crystal & space group & case & lab value & functional & remark & result \\
\hline
Cu2S3 & C2 & - & - & r2SCAN+rVV10 & - & shear modulus G 34 GPa; Young's modulus of elasticity 90 GPa \\
Tl₂Nb₄O₁₁ & C2 & - & - & r2SCAN+rVV10 & - & bulk modulus B 76 GPa \\
NiPd₃Hg₄ & P4/mmm & - & - & r²SCAN & - & formation enthalpy -0.1 eV per atom \\
NaSnN & R3m & (11-20) surface, slab: large & - & the study of adsorption in HSE06 (starting from r2SCAN's structures) & - & adsorption energy E_ads of H at the HSE06 level -1.23 eV \\
Hg₄CdTe₅ & P2₁ & - & - & PBEsol & - & net spin moment 0.0 μB/atom \\
Fe₃PtB₂ & P-1 & - & - & r²SCAN & - & maximum on-site magnetic moment 3.06 Bohr magnetons; μ_0M 1.41 T; spin polarization ratio at the Fermi energy (absolute value) 24 %; energy of the lowest non-ferromagnetic order relative to the ferromagnetic state 33 meV per magnetic atom \\
LiYO₂ & R-3m & (01-12) slab & - & r²SCAN & - & specific surface energy 0.8 J m-2 \\
Na₆WN₄ & P6₃mc & (10-10) slab & - & r²SCAN & - & specific surface energy 0.5 J m-2 \\
Pr₅Th₃N₈ & R-3m & - & - & r²SCAN & - & formation enthalpy -1.7 eV per atom \\
Cd₅Be₂O₇ & C2 & - & - & r²SCAN & - & formation enthalpy -1.6 eV per atom \\
Sc₂TeSe & R3m & - & - & r²SCAN & - & mass density 5.43 g/cm3; energy above the lowest-energy combination of other phases 43 meV/atom; energy of cohesion 4.78 eV per atom; D(E_F) 0.12 per eV per atom \\
PdAuRe₂N₄ & Pmmm & - & - & r²SCAN & - & cell volume per atom 14 A^3/atom \\
CuV3N2 & P-6m2 & - & - & r²SCAN & - & cell volume per atom 10 A^3/atom \\
KTi₃C₂O₂ & R-3m & - & - & r²SCAN & - & shear modulus G 125 GPa; Young's modulus of elasticity 305 GPa \\
Cu2Cd3Zn4GeS10 & Pmm2 & - & - & r2SCAN+rVV10 & - & mass density 4.53 g/cm3; energy above the lowest-energy combination of other phases 37 meV/atom; energy of cohesion 3.41 eV per atom \\
Ni₃Pt₁₃Cu₂ & Cmmm & - & - & r²SCAN & - & cell volume per atom 14 A^3/atom \\
CuIn₂₃Sb₈S₄₈ & Pm & - & - & HSEsol & - & cell volume per atom 23 A^3/atom \\
Ta3Ni2Si & Fd-3m & - & - & r²SCAN & - & mass density 13.32 g/cm3; energy above the lowest-energy combination of other phases 84 meV/atom; energy of cohesion 6.73 eV per atom; D(E_F) 0.66 per eV per atom \\
Ta₂Te₂O₁₁ & Pnma & - & - & r²SCAN & - & calculated bandgap 1.9 eV \\
MnHf₂O₅ & Cmcm & (011) slab & - & r²SCAN & - & specific surface energy 1.2 J m-2 \\
Ba₂Sr₄Al₃Sb₃O₁₈ & P-3m1 & - & - & HSE06 & - & calculated minimum direct band gap 4.58 eV; calculated SOC-corrected band gap 4.58 eV \\
AuTaN₂ & P-1 & elements: metals & - & r²SCAN & - & lowest E_f (antisite pair) 5.64 eV \\
RbKCu₂Te₂ & P2/m & H interstitial defect & - & the study of a defect (r2SCAN, against HSE06's band edges) & - & E_f(H_i⁺, E_F = E_VBM) 1.81 eV; ΔE_f of the defect at midgap under optimal growth conditions for its formation 0.79 eV \\
CeTh7O16 & C2/m & - & - & HSE06 & - & calculated bandgap 3.5 eV \\
La₃CTe & Pm-3m & (210) slab & - & r2SCAN+rVV10 & - & vacuum work function 2.6 eV \\
Na₃Pd₁₂Ag & Im-3m & - & - & r²SCAN & the magnetic order is undecided & net spin moment 0.1 μB/atom \\
BaSc₃₁S₃₂ & P4/mmm & - & - & r2SCAN, for its lowest face & - & specific surface energy 0.35 J m-2 \\
YBiO₄ & P4/nbm & - & - & HSE06+D3 & - & formation enthalpy -2.1 eV per atom \\
HfTe₃ & P2₁/m & - & bulk modulus 45.3 GPa (295 K, high-pressure synchrotron powder diffraction) & r2SCAN+D4 & - & bulk modulus B 31 GPa \\
NiHf₃O₈ & P1 & - & - & r²SCAN & - & mass density 9.19 g/cm3; energy of cohesion 6.83 eV per atom \\
NaAlO₂ & I-42d & - & - & r²SCAN & - & net spin moment 0.0 μB/atom \\
RbIr₄Al₃Sn & P4/nmm & - & - & r2SCAN+rVV10 & - & net spin moment 0.0 μB/atom \\